{"compound": "YCd2SbO6", "space_group": "R3", "system": "substitutional molybdenum on the antimony site, 1/4 substitution", "method": "HSE06", "computed widest band gap in the vicinity of the Fermi level [eV]": 2.139, "computed HOMO-LUMO gap [eV]": 1.347, "cell spin magnetic moment [μB]": 1, "largest on-site spin moment [μB]": 0.838}
{"compound": "CuGa5Te8", "space_group": "C2", "method": "HSE06", "computed widest band gap in the vicinity of the Fermi level [eV]": 0.858, "computed HOMO-LUMO gap [eV]": 0.858}
{"compound": "ordered Ga0.125Al0.875P0.5As0.5", "space_group": "Cm", "method": "optB86b-vdW", "computed widest band gap in the vicinity of the Fermi level [eV]": 1.384, "computed HOMO-LUMO gap [eV]": 1.384}
{"compound": "Y3Sc2InN6", "space_group": "C2/m", "method": "DD-r²SCANH", "computed widest band gap in the vicinity of the Fermi level [eV]": 1.782, "computed HOMO-LUMO gap [eV]": 1.782}
{"compound": "β-gallium oxide", "space_group": "C2/m", "system": "substitutional beryllium on the gallium site (4-fold site), 1/16 substitution", "method": "r²SCAN0", "remark": "doubtful", "computed widest band gap in the vicinity of the Fermi level [eV]": 3.749, "experiment": "undoped Ga2O3 (β, C2/m): band gap 4.8 eV (298 K)"}
{"compound": "MgGeNb2O8", "space_group": "Cm", "system": "neutral vacancy on the oxygen sublattice (site 2 of 8), 36 atoms per supercell", "method": "HSE06", "computed widest band gap in the vicinity of the Fermi level [eV]": 2.588, "computed HOMO-LUMO gap [eV]": 2.588}
{"compound": "YScGa2N4", "space_group": "P2/m", "system": "neutral interstitial fluorine atom, 32 atoms per supercell", "method": "HSE06", "computed widest band gap in the vicinity of the Fermi level [eV]": 2.115, "computed HOMO-LUMO gap [eV]": 0.000}
{"compound": "Sn3PtS7Te", "space_group": "R3m", "system": "substitutional niobium on the platinum site, 1/4 substitution", "method": "HSE06", "remark": "doubtful", "computed widest band gap in the vicinity of the Fermi level [eV]": 0.336, "computed HOMO-LUMO gap [eV]": 0.336}
{"compound": "sodium hexatitanate", "space_group": "C2/m", "method": "HSE06", "computed widest band gap in the vicinity of the Fermi level [eV]": 4.652, "computed HOMO-LUMO gap [eV]": 4.652, "experiment": "band gap 3.5 eV (powder)"}
{"compound": "germanium", "space_group": "P43212", "method": "HSE06", "computed widest band gap in the vicinity of the Fermi level [eV]": 0.969, "computed HOMO-LUMO gap [eV]": 0.969}
{"compound": "ordered PbS0.625Se0.125Te0.25", "space_group": "P2/m", "system": "neutral vacancy on the lead sublattice (next to 3 S, 2 Se and 1 Te), 32 atoms per supercell", "method": "r²SCAN", "computed widest band gap in the vicinity of the Fermi level [eV]": 0.909, "computed HOMO-LUMO gap [eV]": 0.000}
{"compound": "cubic barium stannate", "method": "HISS", "computed widest band gap in the vicinity of the Fermi level [eV]": 3.696, "computed HOMO-LUMO gap [eV]": 3.696, "experiment": "band gap 2.95 eV (cubic perovskite, single crystal, optical transmission)"}
{"compound": "MgZn2S2Se", "space_group": "Cm", "method": "HSE06", "computed widest band gap in the vicinity of the Fermi level [eV]": 3.233, "computed HOMO-LUMO gap [eV]": 3.233}
{"compound": "delafossite copper gallium oxide", "space_group": "R-3m", "system": "substitutional bismuth on the gallium site, 25% Bi doping", "method": "HSE06", "computed widest band gap in the vicinity of the Fermi level [eV]": 2.557, "computed HOMO-LUMO gap [eV]": 2.557, "experiment": "undoped CuGaO2 (R-3m): band gap 2.55 eV (powder, optical absorption)"}
{"compound": "TaVO5", "space_group": "Pnma", "system": "substitutional ruthenium on the tantalum site, 1/4 substitution", "method": "DD-r²SCANH", "remark": "doubtful: the moment doesn't fit the electron count, so bands are partly filled on this k-mesh", "computed widest band gap in the vicinity of the Fermi level [eV]": 0.863, "computed HOMO-LUMO gap [eV]": 0.000, "cell spin magnetic moment [μB]": 2, "largest on-site spin moment [μB]": 1.433}
{"compound": "rubidium tetrachloromanganate(II)", "space_group": "I4/mmm", "method": "PBEsol", "computed widest band gap in the vicinity of the Fermi level [eV]": 2.169, "computed HOMO-LUMO gap [eV]": 2.169}